First-principles data

| Crystal | Symmetry | System | Functional | Remark | Result | experiment |
|---|---|---|---|---|---|---|
| cubic GaGd3N | Pm-3m | - | r²SCAN | - | density 8.33 g/cm³; energy above competing phases -9 meV/atom; cohesive energy 4.95 eV/atom; states at Fermi level 0.31 per eV per atom | - |
| BPO4 | P2/c | - | G₀W₀@r2SCAN | - | least direct gap by G0W0 from r2SCAN 11.10 eV; excess of the least direct gap over the band gap by G0W0 from r2SCAN 0.08 eV | - |
| Cs2CaBeF6 | Fm-3m | - | r2SCAN0 | - | volume 15 Å³ per atom | - |
| hexagonal NaFeAs (sodium iron arsenide) | P-62m | - | r²SCAN | - | largest atomic moment 3.14 μB; magnetisation 0.00 T; size of the spin polarisation at Fermi level 0.0 %; lead of parallel spins over the best other order -177 meV per magnetic atom | NaFeAs (P4/nmm): ordered moment = 0.1 μB (for Fe, roughly, in the orthorhombic phase that forms on cooling) |
| monoclinic NbIBr3 | C2/m | - | r²SCAN | - | density 4.58 g/cm³; energy above competing phases 31 meV/atom; cohesive energy 3.27 eV/atom | - |
| monoclinic In2BaGe6 | P2/m | - | r²SCAN | - | density 5.63 g/cm³; energy above competing phases 80 meV/atom; cohesive energy 3.51 eV/atom; states at Fermi level 0.11 per eV per atom | - |
| hexagonal InMgLa | P-62m | - | r²SCAN | - | bulk modulus 49 GPa | - |
| monoclinic SnHPO4 (tin(II) hydrogen phosphate) | P2_1/c | - | r2SCAN+rVV10 | - | net moment 0.0 μB per atom | - |
| Ta2Te3 | C2/m | - | r²SCAN | - | density 8.94 g/cm³; energy above competing phases -31 meV/atom; cohesive energy 4.97 eV/atom; states at Fermi level 0.325 per eV per atom | - |
| orthorhombic SnCl2F2 (tin dichloride difluoride) | Cmce | - | r2SCAN+rVV10 | - | density 3.37 g/cm³; cohesive energy 3.54 eV/atom | - |
| orthorhombic TbHO | Pnma | - | HSE06 | 4f levels left out | calculated least direct gap 4.63 eV | - |
| La2NbReN6 | Pc | - | r2SCAN+rVV10 | - | volume 13 Å³ per atom | - |
| monoclinic FeRbTe2 | C2/c | - | r2SCAN linear response, mean field | - | mean-field Néel temperature by linear response 1481 K | - |
| monoclinic Hg4Sm3Li9 | C2 | - | r²SCAN | 4f moments left out | net moment 0.0 μB per atom | - |
| rhombohedral GdCs3S6 | R32 | - | GGA-PBE | - | net moment 0.7 μB per atom | - |
| monoclinic OsLaO4 | C2/c | - | r²SCAN | - | energy of formation -2.2 eV per atom | - |
| UHf2N4 | Cmcm | - | r²SCAN | - | net moment 0.0 μB per atom | - |
| CoMn2O4 | I41/amd | - | r2SCAN+U+rVV10 | - | density 5.12 g/cm³; energy above competing phases -26 meV/atom | - |
| tetragonal CrF4 (chromium tetrafluoride) | P4_2/mnm | - | GGA-PBE | - | largest atomic moment 1.47 μB; magnetisation 0.00 T; lead of parallel spins over the best other order -28 meV per magnetic atom | - |
| hexagonal CoH (cobalt monohydride) | P6_3/mmc | - | r²SCAN | - | volume 6 Å³ per atom | - |
| tetragonal Lu2TaO8As | I-4 | gap: HSE06, wavelength: 589, thickness: 500 | r2SCAN with independent particles and HSE06's gap, at long wavelengths | - | long-wave refractive index by independent particles 1.99; long-wave birefringence by independent particles 0.068 | - |
| tetragonal Ni5Fe2Si | P4/mmm | - | r²SCAN | - | bulk modulus 212 GPa | - |
| orthorhombic KAuO2 (potassium aurate) | Pmmm | - | r²SCAN | - | energy to give off O2 1.53 eV per molecule; mass that the first step gives off as O2 6.0 % | - |
| trigonal AlBaSiH | P3m1 | - | GGA-PBE | - | energy of formation -0.5 eV per atom | - |
| LuScIrPt | F-43m | - | GGA-PBE | - | volume 19 Å³ per atom | - |
| hexagonal Ru2Pr2I | P6_3/mmc | - | r²SCAN | - | density 7.12 g/cm³; energy above competing phases 11 meV/atom; states at Fermi level 0.59 per eV per atom | - |
| tetragonal LiClO4 (lithium perchlorate) | I4_1/amd | - | rev-vdW-DF2 | - | volume 12 Å³ per atom | LiClO4 (Pnma): volume = 12.05 Å³/atom (diffraction) |
| monoclinic VUNaO6 | P2_1/c | - | r²SCAN | - | energy of formation -2.9 eV per atom | - |
| orthorhombic Co2Ag3F7 | Imm2 | - | r2SCAN+U | - | largest atomic moment 2.60 μB; magnetisation 0.00 T; lead of parallel spins over the best other order -11 meV per magnetic atom | - |
| tetragonal CuRbC2 | P4_2/mmc | - | DD-r2SCANH with spin-orbit coupling | - | calculated band gap 4.1 eV | - |
| monoclinic BiPbCs2As | C2/m | - | r²SCAN | - | energy of formation -0.4 eV per atom | - |
| triclinic V3Mg2N5 | P-1 | no spin | r²SCAN | - | density 5.02 g/cm³; cohesive energy 5.27 eV/atom; states at Fermi level 0.276 per eV per atom | - |